Computed values

Q: What does r2SCAN+D3(BJ) give for CuSe (Pmmn) (remark: without LO-TO splitting)?
A: The top zone-centre optical mode is 248 cm⁻¹.
Experimentally, CuSe (hexagonal CuSe, P63/mmc) has a highest zone-centre phonon of 262 cm⁻¹ (powder, micro-Raman spectroscopy).

Q: What does PBEsol give for MgTe (P42/mnm) (remark: without LO-TO splitting)?
A: The top zone-centre optical mode is 273 cm⁻¹.

Q: What does PBEsol give for LiO (P4_2/mnm) (remark: without LO-TO splitting)?
A: The top zone-centre optical mode is 880 cm⁻¹.
In experiments on LiO (P63/mmc), the highest zone-centre phonon is 790 cm⁻¹ (powder, Raman).

Q: What does HSE06+D3 give for GaSF (R3m) (at 6 GPa) (remark: without LO-TO splitting)?
A: The top zone-centre optical mode is 648 cm⁻¹.

Task: estimate the PBEsol result for SrLaAg2Ga2 (P-3m1) (+1.2% uniaxial strain along [11-20]) (remark: without LO-TO splitting).
Answer: top zone-centre optical mode 162 cm⁻¹

Q: What does BEEF-vdW give for rhombohedral Sb2Te3 (R-3m) (+3.6% shear strain between [11-20] and [0001]) (remark: without LO-TO splitting)?
A: The top zone-centre optical mode is 162 cm⁻¹.
Experiment gives unstrained Sb2Te3 (rhombohedral, R-3m) a highest zone-centre phonon of 165 cm⁻¹ (Raman spectroscopy).

Q: What does SevenNet-l3i5 (machine-learned potential) give for Na2YAsO4 (P2/m) (remark: without LO-TO splitting)?
A: The top zone-centre optical mode is 490 cm⁻¹.

Task: estimate the PBE0-1/3 result for Sn3Si2Ge (Imm2) (remark: without LO-TO splitting).
Answer: top zone-centre optical mode 402 cm⁻¹

Task: estimate the PET-OMat-S (machine-learned potential) result for SnNb2GaSb2 (P-4m2) (remark: without LO-TO splitting).
Answer: top zone-centre optical mode 218 cm⁻¹

Q: What does r2SCAN give for TlAlS2 (I4/mcm) (remark: without LO-TO splitting)?
A: The top zone-centre optical mode is 500 cm⁻¹.

Q: What does MEAM (force field) give for D022 VPt3 (I4/mmm) (+0.75% uniaxial strain along [110]) (remark: without LO-TO splitting)?
A: The top zone-centre optical mode is 317 cm⁻¹.

Task: estimate the SevenNet-l3i5+D3(BJ) (machine-learned potential) result for Cs2MgH4 (I4/mmm) (remark: without LO-TO splitting).
Answer: top zone-centre optical mode 1040 cm⁻¹